Q: What does GW (G0W0@LDA) give for MoSSe (P-3m1) (uniaxially strained by +4.5% along [0001], zero transverse strain) (remark: doubtful)?
A: The calculated band gap is 0.5 eV.
Experimentally, MoSSe (P3m1) has a band gap of 1.96 eV (film, 1 layer, 13 K, scanning tunnelling spectroscopy).